HSE predicts that the (100) face of BiSb₃Te₆ [Imm2] (thickness t = 8.7 Å) has a calculated band gap of 0.0 eV. When bulk BiSb3Te6 (alloy, R-3m) is measured, the band gap is 0.17 eV (FTIR absorption edge).
HISS predicts that the (111) face of K₂Pt [Fm-3m] (thickness t = 8.6 Å) has a calculated band gap of 2.2 eV.
HSE gives the (11-20) face of V₄AlC₂P [P-6m2] (thickness t = 7.4 Å) a calculated band gap of 0.0 eV.
mBEEF gives the (110) surface of ScPdAg [I4mm] (9.7 Å film) a calculated band gap of 0.0 eV.
r²SCAN gives Sr₆LiMgPd₆ [C2/m] a calculated band gap of 0.0 eV.
SOGGA predicts that SrCuSn₂ [Cmcm] has a calculated band gap of 0.0 eV.
HSE gives the (100) face of Pd₅In₂Ge [Pbam] (thickness t = 14.0 Å) a calculated band gap of 0.0 eV.
GGA-PBEsol predicts that the (10-10) face of RuCoCu [P-3m1] (thickness t = 6.7 Å) has a calculated band gap of 0.0 eV.